First-principles data

PET-MAD-S 1.6 (machine-learned potential) predicts that $\mathrm{Nb_{Ti}}$ in orthorhombic titanium tantalum carbide TiTaC in No. 74 (on 1 of 8 sublattice sites) (remark: doubtful: it relaxed to a cell whose proportions differ from the given one's by over 8%) has a substitution energy of 0.33 eV.
PBE gives monoclinic bismuth niobate (BiNbO$_{4}$) in No. 13 a bulk elastic modulus of 106 GPa.
r2SCAN gives monoclinic Al$_{12}$SbP$_{3}$As$_{8}$ in No. 8 a hole effective mass (harmonic mean over directions) of 0.291 m₀.
GLLB-SC predicts that cubic SiSn in No. 216 has a calculated electronic band gap of 0.98 eV.
PBE gives the (11-20) face of rhombohedral magnesium zinc oxide MgZnO$_{2}$ in No. 166 (t$_{film}$ = 6.1 Å) a CBM depth below vacuum of 4.13 eV.
r2SCAN gives Cd substituting for Ag (site 2 of 2) in Ag3Cu3Sn2 in Pmm2 (under -0.75% of biaxial strain in the (100) plane (on the ordered crystal's own axes), 1 in 12) (remark: doubtful: it includes the strain energy of another functional's geometry) a substitution energy of 0.41 eV.
PBE+U predicts that the (11-20) face of O3-sodium cobalt oxide (t$_{film}$ = 4.3 Å) (remark: doubtful: it includes the strain energy of another functional's geometry) has a surface energy of 2.08 J/m^2.
PBE predicts that the (11-20) surface of CdSnPSb in R3m (6.6 Å film) has a CBM depth below vacuum of 4.88 eV.
PBE0@PBE predicts that the (11-20) face of rhombohedral yttrium orthoaluminate (YAlO$_{3}$) in No. 167 (t$_{film}$ = 10.6 Å) has a CBM depth below vacuum of 1.75 eV.
vdW-DF-cx predicts that the (100) surface of TiVO4 in P-421m (4.6 Å film) has a net spin moment of 0.17 Bohr magnetons per atom.
PBEsol gives trigonal Cs$_{2}$ZnCdCl$_{3}$Br$_{3}$ in No. 156 (remark: doubtful: it includes the strain energy of another functional's geometry) an excess enthalpy over a mechanical mixture of P-6m2 Cs$_{2}$Cd$_{2}$Cl$_{3}$Br$_{3}$ and P-6m2 Cs$_{2}$Zn$_{2}$Cl$_{3}$Br$_{3}$ of 3.190 meV per atom.
PBE gives TaCo2Ag in P4/mmm a single-crystal elastic constant C33 of 281.1 GPa and a single-crystal elastic constant C44 of 134.3 GPa.
LDA predicts that a sheet of SnGeBi$_{3}$SbSe$_{8}$ (remark: doubtful: so small a gap may close between the k-points) has a calculated electronic band gap of 0.02 eV.
PBEsol predicts that Pb substituting for Ag (site 2 of 2) in 4H-Ag in P63/mmc (1 in 36) has an average DOS within approximately ±0.4 eV of the Fermi level of 0.259 states/eV per atom.
PBE+D3(BJ) gives a sheet of rhombohedral MoSeTe in No. 160 (1 layer thick) (remark: doubtful) a CBM depth below vacuum of 3.38 eV.
rev-vdW-DF2 predicts that a sheet of monoclinic Ga$_{4}$SeS$_{3}$ in No. 8 (layer count 2) (remark: doubtful) has an E$_{vac}$ − E$_{VBM}$ of 6.07 eV.
r2SCAN predicts that the (010) face of monoclinic SnSi$_{2}$CGe$_{2}$ in No. 8 (t$_{film}$ = 7.4 Å) has an E$_{vac}$ − E$_{VBM}$ of 4.78 eV.
PET-OMAD-S (machine-learned potential) predicts that $\mathrm{Ga_{Si}}$ in stannite Cu$_{2}$HgSiTe$_{4}$ in No. 121 (on 1 of 4 sublattice sites) has a substitution energy of -0.69 eV.
PBE predicts that the (010) face of orthorhombic titanium monosilicide (TiSi) in No. 65 (t$_{film}$ = 4.2 Å) has a surface energy of 1.05 J/m^2.
PET-MAD-S 1.6 (machine-learned potential) predicts that hexagonal CdCaAsCl in No. 187 has an atomic volume of 28.5 Å³ per atom.
PBEsol predicts that chalcopyrite silver indium sulfide in No. 122 has a heat of formation of -0.43 eV atom⁻¹.
PBE+D3(BJ) gives a sheet of trigonal CIPSe (CuInP$_{2}$Se$_{6}$) in No. 163 (layer count 2) an average nearest-neighbor distance of 2.280 Å, a distance between the outermost atomic planes of 10.09 Å and an average interlayer spacing of 6.409 Å.
HSE06@PBE gives the (001) face of NaCl-type barium oxide (t$_{film}$ = 8.2 Å) a calculated electronic band gap of 3.25 eV. Measurements on bulk BaO (Fm-3m) find a band gap of 4.2 eV (single crystal).
SCAN gives $\mathrm{Sr_{i}}^{0}$ in PbSb2O6-type strontium metaantimonate (supercell of 27 atoms) a calculated maximum bandgap in the neighbourhood of the Fermi energy of 1.960 eV and a calculated occupied-unoccupied gap of 1.482 eV. When undoped SrSb2O6 (P-31m) is measured, the band gap is 5.0 eV (powder, optical).
r2SCAN+rVV10 predicts that monoclinic cadmium manganese chloride CdMnCl$_{4}$ in No. 10 has a net spin moment of 0.83 Bohr magnetons per atom.
PBEsol gives tetragonal lutetium nickel borocarbide (LuNi$_{2}$B$_{2}$C) in No. 139 a heat of formation of -0.53 eV atom⁻¹.
PBE predicts that $\mathrm{In_{Cu}}$ in rhombohedral copper zinc selenide CuZnSe$_{2}$ in No. 160 (on 1 of 7 sublattice sites) has a lattice constant a of 3.999 Å, a c-axis length of 19.78 Å, a ⟨d⟩ from the doped site to its 4 NNs of 2.632 Å and an atomic volume change ΔΩ/Ω$_{0}$ of 2.798 %.
PBE predicts that the (100) face of tetragonal CeNi$_{2}$SiGe in No. 107 (t$_{film}$ = 4.1 Å) has an average DOS within approximately ±0.2 eV of the Fermi level of 1.710 states/eV per atom.
HSE06@PBE predicts that 3C-silicon carbide in No. 216 has a calculated electronic band gap of 2.26 eV. In experiments on it, the band gap is 2.3 eV (β (cubic, 3C)).
rev-vdW-DF2 gives a sheet of orthorhombic tungsten molybdenum oxide WMoO$_{6}$ in No. 26 (layer count 2) a hole effective mass (harmonic mean over directions) of 1.208 m₀.
PBE+D3(BJ) gives the (110) face of chalcopyrite CuTlSe$_{2}$ (t$_{film}$ = 6.2 Å) (remark: doubtful: it includes the strain energy of another functional's geometry) a surface energy of 0.50 J/m^2.
PBE predicts that a (110) film of AuInSn intermetallic (ca. 9 Å thick, outermost indium exchanged for silver) has an average nearest-neighbor distance of 2.809 Å, a distance between the outermost atomic planes of 7.762 Å and a d$_{NN}$ between a substituted site and the rest of the film of 2.807 Å.